Calculated properties

DFT-PBEsol predicts that MgCdO₂ [P-4m2] (remark: doubtful) has a static dielectric constant ε0 of 8.5. DFT-PBEsol predicts that FeSeS [P2/m] (m/n superlattice, m = 1, n = 1) (remark: doubtful) has a static dielectric constant ε0 of 34.4. DFT-PBEsol predicts that LaTeF [P6₃mc] has a static dielectric constant ε0 of 15.2. DFT-PBE gives Cs₂Na₂TeS [P2₁/m] (m/n superlattice, m = 2, n = 2) a static dielectric constant ε0 of 10.2. As measured, AlN (P63mc) has a static permittivity of 9.14 (wurtzite, quoted from earlier experiment). DFT-PBEsol gives AlN a static dielectric constant ε0 of 8.6. Experiment gives InBr (Cmcm) a static permittivity of 34.7. DFT-PBEsol gives InBr [Cmcm] (remark: doubtful) a static dielectric constant ε0 of 39.4. PBE+D3(BJ) predicts that CsNaS [P4/nmm] has a static dielectric constant ε0 of 8.9. PBE+D3(BJ) predicts that CsNaTe [P4/nmm] has a static dielectric constant ε0 of 8.1.